First-principles data

- HfMnIr2Co2Al2 (space group P-4m2): GGA-PBEsol lattice parameter along the a axis 4.200 Å, lattice parameter c 6.094 Å, crystallographic density D_x 12.20 g/cm^3, mean nearest-neighbor separation 2.569 Å
- AgAu3Al4O8 (space group Imm2): r2SCAN meta-GGA lattice parameter along the a axis 2.895 Å, b-axis length 24.48 Å, lattice parameter c 5.011 Å, crystallographic density D_x 8.742 g/cm^3, mean nearest-neighbor separation 1.961 Å
- CsCl-type IrAl, 12 GPa: r2SCAN meta-GGA lattice parameter along the a axis 2.951 Å, crystallographic density D_x 14.16 g/cm^3, mean nearest-neighbor separation 2.556 Å, minimum first-shell coordination distance d_min of Ir 2.556 Å, d_max from Ir to its first coordination shell 2.556 Å, volumetric strain -4.208 %; vs experiment: IrAl (Pm-3m) at ambient pressure: a = 2.987 Å; IrAl (Pm-3m) at ambient pressure: density 13.709 g/cm³ (X-ray)
- OF2 (oxygen difluoride) (space group Pnma), 4 GPa: r2SCAN+D3(BJ) (remark: doubtful) lattice parameter along the a axis 9.194 Å, b-axis length 2.856 Å, lattice parameter c 4.961 Å, crystallographic density D_x 2.753 g/cm^3, mean nearest-neighbor separation 1.414 Å, minimum first-shell coordination distance d_min of O 1.413 Å
- C6H5FN2 (space group P-1), 6 GPa: r2SCAN+D3(BJ) lattice parameter along the a axis 5.458 Å, b-axis length 6.359 Å, lattice parameter c 7.516 Å, crystallographic density D_x 1.857 g/cm^3, mean nearest-neighbor separation 1.125 Å, minimum first-shell coordination distance d_min of N 1.150 Å
- ordered LiNbSe1.5S0.5 (space group P3m1): GGA-PBEsol lattice parameter along the a axis 3.436 Å, lattice parameter c 13.39 Å, crystallographic density D_x 5.682 g/cm^3, mean nearest-neighbor separation 2.567 Å
- Cu2MnGeS4 (space group I-42m), under biaxial strain of -1% in the (001) plane: r2SCAN meta-GGA lattice parameter along the a axis 5.335 Å, lattice parameter c 10.59 Å, crystallographic density D_x 4.219 g/cm^3, mean nearest-neighbor separation 2.276 Å, minimum first-shell coordination distance d_min of Cu 2.285 Å, d_max from Cu to its first coordination shell 2.285 Å; vs experiment: unstrained Cu2MnGeS4 (orthorhombic, Pmn21): density 4.11 g/cm³ (X-ray density)
- Co6Sn5Al (space group Cmmm), +3.6% biaxial strain in the (010) plane: r2SCAN meta-GGA lattice parameter along the a axis 4.509 Å, b-axis length 12.58 Å, lattice parameter c 6.372 Å, crystallographic density D_x 8.948 g/cm^3, mean nearest-neighbor separation 2.594 Å, minimum first-shell coordination distance d_min of Co 2.567 Å
- ZrSi2 (space group P6222): r2SCAN meta-GGA lattice parameter along the a axis 5.006 Å, lattice parameter c 6.895 Å, crystallographic density D_x 4.907 g/cm^3, mean nearest-neighbor separation 2.693 Å; vs experiment: ZrSi2 (Cmcm): density 4.83 g/cm³
- La2CuAu3Sn4 (space group P-4m2), under biaxial strain of +1.6% in the (110) plane: r2SCAN meta-GGA lattice parameter along the a axis 4.595 Å, lattice parameter c 11.49 Å, crystallographic density D_x 9.639 g/cm^3, mean nearest-neighbor separation 2.859 Å, minimum first-shell coordination distance d_min of Sn 2.671 Å, d_max from Sn to its first coordination shell 2.828 Å
- CeBiTe (space group P4/nmm): GGA-PBEsol lattice parameter along the a axis 4.414 Å, lattice parameter c 9.144 Å, crystallographic density D_x 8.886 g/cm^3, mean nearest-neighbor separation 3.178 Å, minimum first-shell coordination distance d_min of Bi 3.121 Å, d_max from Bi to its first coordination shell 3.412 Å; vs experiment: a = 4.459, c = 9.472 Å (single crystal, 298 K, single-crystal X-ray diffraction)
- Fe3B2 (space group P4/mbm), 3 GPa: GGA-PBEsol lattice parameter along the a axis 5.417 Å, crystallographic density D_x 7.587 g/cm^3, mean nearest-neighbor separation 2.024 Å, minimum first-shell coordination distance d_min of Fe 2.131 Å, d_max from Fe to its first coordination shell 2.156 Å, volumetric strain -1.120 %
- Ti4RuCo4Ni (space group P4/mmm), under biaxial strain of +1.5% in the (001) plane: r2SCAN meta-GGA lattice parameter along the a axis 3.060 Å, lattice parameter c 13.79 Å, crystallographic density D_x 7.550 g/cm^3, mean nearest-neighbor separation 2.518 Å, minimum first-shell coordination distance d_min of Ru 2.655 Å, d_max from Ru to its first coordination shell 3.060 Å
- anti-K2NiF4-type K4OBr2, uniaxially strained by +1% along [110]: r2SCAN meta-GGA lattice parameter along the a axis 5.161 Å, lattice parameter c 16.50 Å, crystallographic density D_x 2.510 g/cm^3, mean nearest-neighbor separation 2.782 Å, minimum first-shell coordination distance d_min of Br 3.323 Å, d_max from Br to its first coordination shell 3.680 Å; vs experiment: unstrained K4OBr2 (anti-K2NiF4 type, I4/mmm): a = 5.145, c = 16.527 Å
- SnRhF6 (space group R-3): r2SCAN meta-GGA lattice parameter along the a axis 5.246 Å, lattice parameter c 14.40 Å, crystallographic density D_x 4.872 g/cm^3, mean nearest-neighbor separation 2.024 Å
- C5H4F2OS2 (space group C2/c): HSE06+D3 lattice parameter along the a axis 13.93 Å, b-axis length 7.795 Å, lattice parameter c 7.317 Å, crystallographic density D_x 1.641 g/cm^3, mean nearest-neighbor separation 1.281 Å, cell angle beta (conventional cell) 111.8 deg
- XeC2O4F2 (space group C2/m), 1.5 GPa: rVV10 lattice parameter along the a axis 6.121 Å, b-axis length 9.693 Å, lattice parameter c 4.642 Å, crystallographic density D_x 3.108 g/cm^3, mean nearest-neighbor separation 1.466 Å, minimum first-shell coordination distance d_min of F 2.055 Å
- ZrIr7 (space group Fm-3m): r2SCAN meta-GGA lattice parameter along the a axis 7.807 Å, crystallographic density D_x 20.05 g/cm^3, mean nearest-neighbor separation 2.760 Å
- WCo2Pt (space group I-4m2), ISPIN = 1: GGA-PBEsol lattice parameter along the a axis 3.643 Å, lattice parameter c 7.564 Å, crystallographic density D_x 16.43 g/cm^3, mean nearest-neighbor separation 2.576 Å
- CoPd2PtTe6 (space group R-3), 0.5 GPa: r2SCAN meta-GGA lattice parameter along the a axis 6.937 Å, lattice parameter c 16.62 Å, crystallographic density D_x 8.864 g/cm^3, mean nearest-neighbor separation 2.614 Å, minimum first-shell coordination distance d_min of Co 2.567 Å, d_max from Co to its first coordination shell 2.567 Å
- AgAl4 (space group R-3m): r2SCAN meta-GGA lattice parameter along the a axis 2.864 Å, lattice parameter c 34.14 Å, crystallographic density D_x 4.432 g/cm^3, mean nearest-neighbor separation 2.809 Å
- BaCo6As2 (space group P4/mmm), under biaxial strain of +1.6% in the (001) plane: GGA-PBEsol lattice parameter along the a axis 3.748 Å, lattice parameter c 9.587 Å, crystallographic density D_x 7.901 g/cm^3, mean nearest-neighbor separation 2.442 Å, minimum first-shell coordination distance d_min of As 2.315 Å, d_max from As to its first coordination shell 2.315 Å
- TiTaCu5Pt (space group Pmm2), under biaxial strain of -3.6% in the (001) plane: r2SCAN meta-GGA lattice parameter along the a axis 2.578 Å, b-axis length 4.238 Å, lattice parameter c 9.637 Å, crystallographic density D_x 11.70 g/cm^3, mean nearest-neighbor separation 2.567 Å, minimum first-shell coordination distance d_min of Ta 2.578 Å
- Nb6Cr2Sn (space group Imm2), under biaxial strain of -3% in the (001) plane: r2SCAN meta-GGA lattice parameter along the a axis 3.148 Å, b-axis length 9.302 Å, lattice parameter c 10.09 Å, crystallographic density D_x 8.768 g/cm^3, mean nearest-neighbor separation 2.657 Å, minimum first-shell coordination distance d_min of Nb 2.585 Å
- ThCu2P2 (space group P-3m1): r2SCAN meta-GGA lattice parameter along the a axis 4.009 Å, lattice parameter c 6.487 Å, crystallographic density D_x 7.743 g/cm^3, mean nearest-neighbor separation 2.486 Å; vs experiment: a = 4.028, c = 6.469 Å (diffraction)
- C6H12S2 (space group P-1), 0.5 GPa: HSE06+D3 lattice parameter along the a axis 4.473 Å, b-axis length 9.263 Å, lattice parameter c 10.20 Å, crystallographic density D_x 1.272 g/cm^3, mean nearest-neighbor separation 1.170 Å, minimum first-shell coordination distance d_min of S 1.634 Å
- YGe3 (space group Cmcm), under biaxial strain of +1% in the (100) plane: r2SCAN meta-GGA lattice parameter along the a axis 3.987 Å, b-axis length 21.29 Å, lattice parameter c 3.943 Å, crystallographic density D_x 6.087 g/cm^3, mean nearest-neighbor separation 2.618 Å, minimum first-shell coordination distance d_min of Y 2.980 Å
- Cs2SnCl2At2 (space group I4/mmm), 0.5 GPa: HSE06 hybrid DFT lattice parameter along the a axis 5.619 Å, lattice parameter c 19.28 Å, crystallographic density D_x 4.777 g/cm^3, mean nearest-neighbor separation 3.196 Å, minimum first-shell coordination distance d_min of Cs 3.736 Å, d_max from Cs to its first coordination shell 4.048 Å
- Ba3Mg6Pt3Ag2Au (space group Fmm2), under biaxial strain of -3% in the (010) plane: r2SCAN meta-GGA lattice parameter along the a axis 6.094 Å, b-axis length 19.51 Å, lattice parameter c 11.93 Å, crystallographic density D_x 7.288 g/cm^3, mean nearest-neighbor separation 2.825 Å, minimum first-shell coordination distance d_min of Au 2.770 Å
- LaBiIn2O6 (space group Pmn2_1), under biaxial strain of +1% in the (010) plane: GGA-PBEsol lattice parameter along the a axis 8.246 Å, b-axis length 5.942 Å, lattice parameter c 5.687 Å, crystallographic density D_x 8.027 g/cm^3, mean nearest-neighbor separation 2.193 Å, minimum first-shell coordination distance d_min of O 2.153 Å
- Pb3Hg2S2Te3 (space group Cm): GGA-PBEsol lattice parameter along the a axis 14.96 Å, b-axis length 4.305 Å, lattice parameter c 10.32 Å, crystallographic density D_x 8.604 g/cm^3, mean nearest-neighbor separation 2.835 Å, cell angle beta (conventional cell) 121.3 deg
- TiTaPt2AlCu3 (space group Pmm2), under biaxial strain of -3% in the (001) plane: r2SCAN meta-GGA lattice parameter along the a axis 3.744 Å, b-axis length 3.789 Å, lattice parameter c 7.924 Å, crystallographic density D_x 12.36 g/cm^3, mean nearest-neighbor separation 2.599 Å, minimum first-shell coordination distance d_min of Al 2.569 Å